Computed values

formula, symmetry, functional, result, observed
Ra2GdUO6, Fm-3m, r²SCAN+U, energy above hull 0.0 meV/atom; density 8.96 g/cm³, -
CsAlSiO4, Pna2_1, r2SCAN, mean Bader charge (Cs) 0.89 e; mean Bader charge (Al) 2.58 e; mean Bader charge (Si) 3.34 e; mean Bader charge (O) -1.70 e, -
Sr3Pt4Ga4, I-43m, r2SCAN, absorption of a small sphere in water (400 to 700 nm) 26 μm²/μm³; absorption of a small sphere in water (700 to 1350 nm) 5.7 μm²/μm³, -
UTeBr, Pmmn, r²SCAN+rVV10, magnetic moment 0.00 μB per atom, -
LiSbSeS, Cc, r2SCAN, "electrons per atom (filled shells, Sb 5s) 1.8; band centre from the valence band top (filled shells, Sb 5s) -8.95 eV; electrons per atom (filled shells, Sb 5p) 2.5; electrons per atom (filled shells, Se 4p) 4.6; band centre from the valence band top (filled shells, Se 4p) -3.20 eV; electrons per atom (filled shells, S 3p) 4.9", -
Ag2PtF6, P4_2/mnm, r2SCAN, mean Bader charge (Ag) 0.87 e; mean Bader charge (Pt) 1.98 e; mean Bader charge (F) -0.62 e, -
HfTaO3N, P2_1, r²SCAN + spin-orbit coupling, valence spin splitting 50 meV; conduction spin splitting 11 meV; conduction spin splitting coefficient α 0.16 eV Å, -
Mn3Pa2O8, C2/m, r²SCAN+U, "electrons per atom (filled shells, O 2p) 4.8; band centre from the valence band top (filled shells, O 2p) -3.72 eV", -
Mg2NiCuGe2, Ibam, r2SCAN, mean Bader charge (Mg) 1.60 e; mean Bader charge (Ni) -0.46 e; mean Bader charge (Cu) -0.36 e; mean Bader charge (Ge) -1.18 e, -
HfPdSi, P-62m, r2SCAN, volume 16.1 Å³ per atom, HfPdSi (Pnma): volume = 16.05 Å³/atom (diffraction)
YSc, Pnma, r2SCAN, magnetisation 0.27 T; spin polarisation at Fermi level -9 %, -
Y3IrIn5, P-62m, r2SCAN, nearest neighbours (Ir–In) 2.86 Å; nearest neighbours (In–In) 2.91 Å; nearest neighbours (Y–Ir) 2.92 Å, -
Y5BiTe5, C2/m, r²SCAN+rVV10, "electrons per atom (filled shells, Y 4d) 2.1; electrons per atom (filled shells, Bi 6s) 1.6; band centre from the Fermi level (filled shells, Bi 6s) -11.61 eV; electrons per atom (filled shells, Bi 6p) 3.9; band centre from the Fermi level (filled shells, Bi 6p) -3.02 eV; electrons per atom (filled shells, Te 5s) 1.7", -
Tb4CoCd, F-43m, r2SCAN, volume 25.0 Å³ per atom, -
Bi8S3, R-3m, r²SCAN+rVV10, computed band gap 0.00 eV, -
MgZrSe3, P2_1/m, r²SCAN+rVV10, gap slope with pressure -53.9 meV/GPa; computed gap slope with log volume 2.59 eV; computed least direct gap slope with log volume 2.59 eV; hydrostatic bulk modulus 48.0 GPa, -